α′-CoFe / PBEsol / electronic density of states near the Fermi level (within about 0.2 eV): 0.733 states/eV per atom / spin polarization near the Fermi level: -62.17 % / Hill-averaged shear modulus G$_H$: 101.8 GPa / Hill Young's modulus E$_H$: 264.4 GPa / elastic modulus C$_{11}$: 294.7 GPa / elastic modulus C$_{12}$: 179.9 GPa
AlW$_3$ [P2/m] / r2SCAN+rVV10 / electronic density of states near the Fermi level (within about 0.2 eV): 0.586 states/eV per atom / average Fermi velocity: 4.237 10⁵ m/s
Sr$_2$RuNbO$_6$ [I4/m], -1% uniaxial strain along [110] / PBE / electronic density of states near the Fermi level (within about 0.2 eV): 0.315 states/eV per atom / spin polarization near the Fermi level: -82.80 % / maximum local spin moment: 0.796 μ_B
FeBr$_3$ [P6$_3$/mcm], on the lattice of FeCl3 / r2SCAN / electronic density of states near the Fermi level (within about 0.2 eV): 0.507 states/eV per atom / spin polarization near the Fermi level: 60.01 % / maximum local spin moment: 3.521 μ_B; vs experiment: unstrained FeBr3 (R-3): ordered moment 4.9 μB (single crystal, for Fe, 4.8 K, single-crystal neutron diffraction)
Sn$_2$VSe$_6$, atomically thin sheet, +3% biaxial strain in its plane / LDA / electronic density of states near the Fermi level (within about 0.2 eV): 0.540 states/eV per atom / spin polarization near the Fermi level: 52.99 % / maximum local spin moment: 0.836 μ_B
ZnAl$_2$SiO$_6$ [P4/mmm] / r2SCAN / electronic density of states near the Fermi level (within about 0.2 eV): 0.114 states/eV per atom
Ti$_3$InO$_6$ [R3] / WC / electronic density of states near the Fermi level (within about 0.2 eV): 0.555 states/eV per atom / spin polarization near the Fermi level: 40.97 % / maximum local spin moment: 0.698 μ_B
cubic Laves phase LuAl2 [Fd-3m], -0.75% biaxial strain in the (001) plane / PBE / electronic density of states near the Fermi level (within about 0.2 eV): 0.589 states/eV per atom / energy difference ΔE with respect to the unstrained lattice: 1.384 meV atom⁻¹ / average of the two in-plane principal stresses (tension taken as positive): -1.549 GPa
Ni$_3$Ru [R$\bar{3}$m] / PBE / electronic density of states near the Fermi level (within about 0.2 eV): 1.699 states/eV per atom / average Fermi velocity: 2.357 10⁵ m/s / spin polarization near the Fermi level: -35.49 % / Hill-averaged shear modulus G$_H$: 104.7 GPa / Hill Young's modulus E$_H$: 270.8 GPa / elastic modulus C$_{11}$: 391.4 GPa
1T-CrSe$_2$ / r2SCAN+rVV10 / electronic density of states near the Fermi level (within about 0.2 eV): 0.501 states/eV per atom / average Fermi velocity: 4.646 10⁵ m/s / spin polarization near the Fermi level: 50.00 % / maximum local spin moment: 2.913 μ_B
Nb$_3$Mo$_3$PtAl [Pmm2], -0.75% biaxial strain in the (100) plane / PBEsol / electronic density of states near the Fermi level (within about 0.2 eV): 1.110 states/eV per atom / energy difference ΔE with respect to the unstrained lattice: 3.023 meV atom⁻¹ / average of the two in-plane principal stresses (tension taken as positive): -3.594 GPa
TaSi$_4$C$_5$ [P3m1] / PBE / electronic density of states near the Fermi level (within about 0.2 eV): 0.267 states/eV per atom
NbVN2 [P3m1] / PBE / electronic density of states near the Fermi level (within about 0.2 eV): 0.580 states/eV per atom / average Fermi velocity: 2.578 10⁵ m/s
CaIn [Pm$\bar{3}$m], -1% uniaxial strain along [111] / PBE / electronic density of states near the Fermi level (within about 0.2 eV): 0.497 states/eV per atom / average Fermi velocity: 8.763 10⁵ m/s / energy difference ΔE with respect to the unstrained lattice: 0.735 meV atom⁻¹ / stress along the uniaxial loading direction (positive for tension): -0.800 GPa
NaCl-type CdSe / PBEsol (remark: doubtful) / electronic density of states near the Fermi level (within about 0.2 eV): 0.197 states/eV per atom
WRu$_2$Al [Fm$\bar{3}$m], on the lattice of NbRu2Al / BLYP / electronic density of states near the Fermi level (within about 0.2 eV): 1.161 states/eV per atom / average Fermi velocity: 2.197 10⁵ m/s